DFT results

Sc2FeO3S (P-6m2, no. 187), ↑↓↑↓ spin stacking of (10-10) planes; GGA-PBE; magnetic moment: 0.00 μ_B/atom
Ti2CS2 (I4/mmm), +1% biaxial strain in the (001) plane; PBE+D3(BJ); atomic volume: 16.7 Å3/atom
LaNbO4 (P-4m2); WC; directionally averaged hole effective mass (harmonic mean): 7.180 m0
ordered Hf0.75Zr0.25N (I4/mmm, no. 139), +1.2% equibiaxial strain in (110); PET-OMat-S (machine-learned potential); atomic volume: 11.9 Å3/atom
Mg2ZnCdO4 (P-4m2, no. 115); HSE06@PBE; computed electronic band gap: 2.98 eV
In2GaNAs2 (Imm2, no. 44), +1.6% equibiaxial strain in (010); GGA-PBE; atomic volume: 22.9 Å3/atom
B1 cadmium sulfide; HSE06; computed electronic band gap: 1.25 eV; vs measured: CdS (wurtzite, P63mc): band gap 2.42 eV (at Γ)
KBe2BO3F2 (R32, no. 155), -0.8% [11-20] uniaxial strain; HSE06@PBE; computed smallest valence-to-conduction band gap at the same k-point: 8.001 eV; vs measured: unstrained KBe2BO3F2 (R32): optical gap 8.45 eV (UV absorption edge)
Na2LiF3 (P-3m1, no. 164), under biaxial strain of +2% in the (0001) plane, other dimensions fixed; HSE06@PBE; computed electronic band gap: 8.52 eV
tetragonal WSi2 (I4/mmm), -2.25% uniaxial strain along [100]; PET-OMAD-S (machine-learned potential); strain energy: 7.409 meV per atom; applied uniaxial stress (σ > 0 for tension): -7.940 GPa
Ga4PAs3 (I-42m); PET-OMat-S (machine-learned potential); formation energy per atom: -0.35 eV atom⁻¹
Cd3ZnN (Pm-3m); PET-OMat-S (machine-learned potential) (remark: without LO-TO splitting); highest optical phonon frequency at Γ: 335 cm^-1
Hf2ZrTiO8 (I-4, no. 82), -1.2% equibiaxial strain in (100); CHGNet 0.3.0+D3(BJ) (machine-learned potential); strain energy: 2.399 meV per atom; mean in-plane stress σ∥ (positive = tensile): -3.693 GPa
Cr2FeRuN (P4/mmm, no. 123), -1% equibiaxial strain in (110); GGA-PBEsol; cell parameter a: 3.761 Å; c: 3.623 Å; mass density: 8.908 g/cm³; average nearest-neighbor distance ⟨dNN⟩: 1.999 Å; shortest N nearest-neighbour distance: 1.811 Å; maximum first-shell bond length around nitrogen: 1.881 Å
HfSi3O8 (P3m1), on the lattice of GeSi3O8; LDA (remark: doubtful); directionally averaged hole effective mass (harmonic mean): 1.572 m0
Rb2La2Sb2O (Imm2, no. 44); MACE-MPA-0 (machine-learned potential) (remark: without LO-TO splitting); highest optical phonon frequency at Γ: 386 cm^-1
PbSrFeBiO6 (F-43m), at 3 GPa; GGA-PBEsol (remark: not the ground state; doubtful); D(E) averaged from about 0.2 eV below to about 0.2 eV above EF: 0.256 states/eV per atom; spin polarization near EF: -82.26 %
MoVN2 (P4/mmm, no. 123); GGA-PBE (remark: doubtful); D(E) averaged from about 0.2 eV below to about 0.2 eV above EF: 0.764 states/eV per atom
HfMoN2 (P-6m2, no. 187), +1.5% equibiaxial strain in (0001); GGA-PBEsol; ε⊥ (normal to the (0001) plane): -1.236 %
Au2CuSn (P-6m2, no. 187); GGA-PBE; atomic volume: 20.8 Å3/atom
ScAuSi (P-6m2, no. 187), -1.5% equibiaxial strain in (0001); GGA-PBEsol; strain energy: 7.984 meV per atom; mean in-plane stress σ∥ (positive = tensile): -5.016 GPa
InScAl2O6 (P21/c); GGA-PBE; cell parameter a: 8.511 Å; unit cell dimension b: 5.137 Å; c: 5.158 Å; mass density: 4.569 g/cm³; average nearest-neighbor distance ⟨dNN⟩: 1.851 Å; conventional-cell β: 93.28 degrees
KScZr2O6 (Amm2, no. 38), pressurized to 16 GPa; r²SCAN; atomic volume: 12.8 Å3/atom
tin selenide (SnSe), atomically thin sheet; HSE06; electron affinity: 3.19 eV
KMo2AgC2 (P-6m2, no. 187), +1.5% [0001] uniaxial strain; GGA-PBE; average transverse strain: -0.286 %
ScYAlN3 (P3m1, no. 156); LDA; mass density: 5.102 g/cm³; average nearest-neighbor distance ⟨dNN⟩: 2.194 Å; cell parameter a: 3.157 Å; c: 7.651 Å; average distance from the Y site to its 6 nearest neighbors: 2.326 Å
AuCuSn2 (P-31m), -1.2% uniaxial strain along [1-100]; GGA-PBEsol; cell parameter a: 7.308 Å; c: 5.247 Å; mass density: 10.12 g/cm³; average nearest-neighbor distance ⟨dNN⟩: 2.683 Å; shortest Sn nearest-neighbour distance: 2.738 Å; maximum first-shell bond length around tin: 2.830 Å
ordered InP0.5Sb0.5 (P3m1, no. 156), -0.5% equibiaxial strain in (11-20); GGA-PBEsol; strain energy: 0.442 meV per atom; mean in-plane stress σ∥ (positive = tensile): -0.471 GPa
AuSbS2 (P4mm), +2.4% uniaxial strain along [110], other dimensions held; r²SCAN+D3(BJ); D(E) averaged from about 0.2 eV below to about 0.2 eV above EF: 0.223 states/eV per atom; average Fermi velocity: 10.80 10⁵ m/s
Nb3CS2 (P-3m1, no. 164), pressurized to 3 GPa; GGA-PBEsol; cell parameter a: 3.119 Å; c: 19.64 Å; mass density: 7.121 g/cm³; average nearest-neighbor distance ⟨dNN⟩: 2.369 Å; shortest C nearest-neighbour distance: 2.154 Å; maximum first-shell bond length around carbon: 2.224 Å
FeRu3Zn2Pb2 (I4mm, no. 107); GGA-PBE; computed electronic band gap: 0.00 eV
Hg4CdSeTe4 (I-4, no. 82); r²SCAN; mass density: 7.288 g/cm³; average nearest-neighbor distance ⟨dNN⟩: 2.768 Å; cell parameter a: 10.27 Å; c: 6.502 Å; average distance from the Cd site to its 4 nearest neighbors: 2.833 Å